Simulation summary

Compound	Space group	Case	measured	Functional	Remark	Result
GaVCSn	P3m1	-	-	PET-OMat-S (machine-learned potential)	without LO-TO splitting	highest optical phonon frequency at Γ 750 cm^-1
YFeNi$_4$Se$_8$	F$\bar{4}$3m	at 3 GPa	-	PBE	-	electronic density of states near the Fermi level (within about 0.4 eV) 0.617 states/eV per atom; spin polarization near E$_F$ 28.85 %; largest on-site spin moment 2.752 μB
NaCl	F-43m	-	NaCl (Fm-3m): volume 22.42 Å³/atom (295 K, diffraction)	PBE	-	V/N 30.4 A^3/atom
Nb2S3Se	R3m	-	-	GFN1-xTB (tight binding)	-	electronic density of states near the Fermi level (within about 0.2 eV) 1.429 states/eV per atom
Mg$_4$SeTe$_3$	Cm	+1.5% biaxial strain in the (001) plane	-	PBE	-	longest Se–neighbour distance in the first coordination sphere 2.683 Å; ε$_⊥$ (normal to the (001) plane) -1.699 %
Ga$_5$PSb$_4$	Imm2	-	-	MACE-MPA-0 (machine-learned potential)	without LO-TO splitting	highest optical phonon frequency at Γ 330 cm^-1
Pt$_2$AgCu$_3$	Pm	-	-	RPBE	-	E$_f$ -0.06 eV atom⁻¹
Al$_2$PSb	R3m	-	-	r²SCAN+D3(BJ)	-	calculated band gap E$_g$ 0.80 eV
GeSi$_2$O$_6$	C222	-1% uniaxial strain along [100]	-	HSE06@PBE	-	calculated direct band gap 6.714 eV
GeSi$_4$C	P3m1	-2% biaxial strain in the (0001) plane	-	PBEsol	-	V/N 16.5 A^3/atom
WMoSe2Te2	P3m1	-0.75% uniaxial strain along [11-20]	-	RPBE	-	harmonic mean of the directional hole effective masses 1.202 m0
Sr$_2$NbSnO$_6$	P4/mmm	-	-	LAK	-	electronic density of states near the Fermi level (within about 0.2 eV) 0.334 states/eV per atom
MgCu$_2$O$_4$	Fd$\bar{3}$m	-	-	PBE	doubtful	calculated band gap E$_g$ 0.00 eV
SrCaTi$_2$O$_6$	P4/mmm	on the lattice of SrCaZr2O6	-	revPBE	doubtful	electron effective mass m* 0.68 m0
L12 TiCo$_3$	-	at 8 GPa	TiCo3 (Pm-3m) at ambient pressure: volume 11.38 Å³/atom (diffraction)	SevenNet-0 (machine-learned potential)	-	V/N 11.2 A^3/atom
TiCoIr	Imma	on the lattice of WCoIr	-	PBEsol	-	electronic density of states near the Fermi level (within about 0.2 eV) 1.309 states/eV per atom
Zn$_3$Cd$_3$Sb$_4$	P$\bar{4}$2m	at 6 GPa	-	PBEsol	-	calculated band gap E$_g$ 0.00 eV
CoPdNi$_2$	C2/m	-	-	PBE	-	E$_f$ 0.05 eV atom⁻¹
LiCrAsI	P3m1	-	-	HSEsol	-	calculated band gap E$_g$ 0.52 eV
Mn$_3$Co$_3$Ni$_2$N$_2$	Pmmm	-	-	optB88-vdW	doubtful: it includes the strain energy of another functional's geometry	configurational energy (P$\bar{4}$m2 ordering taken as zero) -3.602 meV per atom
Ga5AlN5P	Cm	+1% uniaxial strain along [010]	-	PBE	-	E(ε) − E(0) 0.923 meV per atom; σ (uniaxial, tension positive) 2.340 GPa
AgCuIn$_4$	I422	+3% uniaxial strain along [001]	-	vdW-DF-C09	-	calculated band gap E$_g$ 0.00 eV
Al$_2$TeSe	P$\bar{6}$m2	-	-	LDA	-	elastic tensor component C$_{13}$ 11.59 GPa; elastic tensor component C$_{33}$ 37.40 GPa; elastic tensor component C$_{44}$ 8.84 GPa; ν (Hill average) 0.260
TiSiC$_2$	R3m	-2% uniaxial strain along [0001]	-	PBE	-	mean lateral strain ε$_{lat}$ 0.455 %
TaSe$_2$	Pa$\bar{3}$	-	-	PET-MAD-S 1.6 (machine-learned potential)	doubtful: it includes the strain energy of another functional's geometry	E$_f$ -0.49 eV atom⁻¹
alpha-Zn$_3$P$_2$	-	-	band gap 1.5 eV (300 K, direct)	HSE06@PBE	-	calculated band gap E$_g$ 1.01 eV
paraelectric SrBi$_2$Ta$_2$O$_9$	I4/mmm	at 2 GPa	-	mBJ	doubtful	harmonic mean of the directional hole effective masses 1.820 m0
WMoO$_4$	Cmmm	-	-	MACE-MPA-0 (machine-learned potential)	doubtful: it relaxed to a cell whose proportions differ from the given one's by over 8%	incompressibility 205 GPa
In$_3$Ga$_3$S$_2$Se$_4$	-	sheet	-	PBE+D4	doubtful: it includes the strain energy of another functional's geometry	E$_f$ -0.47 eV atom⁻¹
YTiSO$_6$	P312	-	-	PBE	-	electronic density of states near the Fermi level (within about 0.2 eV) 0.496 states/eV per atom
cubic ZnS	-	-	electron mass 0.34 m_e (zincblende, average mass at zone centre)	PBE	-	electron effective mass m* 0.17 m0
BaSrNI	R3m	-	-	PBE	without LO-TO splitting	highest optical phonon frequency at Γ 337 cm^-1